formula & symmetry & case & theory & remark & result & lab value \\
\hline
F1 La1 Mg2 Te3 & P-6m2 & - & GGA-PBE & - & effective mass of electrons 0.36 m₀ & - \\
Al8 As7 Sb1 & Pm & +2.4% uniaxial strain along [010] & DFT-LDA & - & hole conductivity effective mass (directional harmonic mean) 0.292 m₀ & - \\
calcium fluoride & Fm-3m & +0.75% uniaxial strain along [110] & PBE+D3(BJ) & - & lowest Γ-point phonon frequency excluding acoustic modes (imaginary reported as negative) 239.2 cm^-1 & - \\
La2RuBiO6 & Fm-3m & - & SevenNet-l3i5 (machine-learned potential) & - & V/N 15.0 Å^3/atom & - \\
Na2 Nb1 O6 Ta1 & C2 & - & GGA-PBE & - & theoretical energy band gap 3.86 eV & - \\
AlB3P4 & Imm2 & - & PBE+D3(BJ) & doubtful & density of states N(E) averaged over approximately EF ± 0.2 eV 0.050 states/eV per atom & - \\
Ba1 O9 Sn3 Sr2 & Cmmm & - & GGA-PBE & doubtful & hole conductivity effective mass (directional harmonic mean) 1.035 m₀ & - \\
AlPO4 & I-4 & -0.75% biaxial strain in the (001) plane & optB88-vdW & - & effective mass of electrons 0.56 m₀ & - \\
Ag1 Mo1 & Cmmm & +2% uniaxial strain along [001], other dimensions held & GGA-PBEsol & - & density of states N(E) averaged over approximately EF ± 0.2 eV 0.739 states/eV per atom & - \\
indium(I) bromide & Cmcm & - & r²SCAN & - & V/N 32.5 Å^3/atom & volume = 32.67 Å³/atom (diffraction) \\
Al1 In1 N2 & P3m1 & +1% biaxial strain in the (0001) plane & DFT-LDA & - & total energy per atom referenced to zero strain 2.563 meV/atom; average of the two in-plane principal stresses (tension taken as positive) 3.170 GPa & - \\
K2CdZnAs2 & P-6m2 & - & PET-MAD-S 1.6 (machine-learned potential) & doubtful: the cell is unstable against strain in DFT & C44 15.48 GPa; ν_VRH 0.230; polycrystalline longitudinal elastic wave velocity vl 3.984 km s⁻¹; transverse sound velocity vt of the polycrystalline aggregate 2.358 km s⁻¹; ΘD (elastic) 255.8 K & - \\
Cu2 Ir1 & P-3m1 & - & PET-OMat-S (machine-learned potential) & - & lowest Γ-point phonon frequency excluding acoustic modes (imaginary reported as negative) 85.37 cm^-1 & - \\
MgZn3O4 & Cm & +4.5% biaxial strain in the (001) plane, other dimensions held & PW91 & - & theoretical energy band gap 1.12 eV & Mg0.25Zn0.75O (alloy, wurtzite, P63mc): band gap = 3.8 eV (film, 300 K, optical absorption) \\
Al1 N2 Sc1 & R3m & +0.75% biaxial strain in the (10-10) plane & GGA-PBEsol & doubtful & hole conductivity effective mass (directional harmonic mean) 2.166 m₀ & - \\
Al2 Ni1 Ru1 & P4/mmm & - & GGA-PBE & - & bulk modulus B0 178 GPa & - \\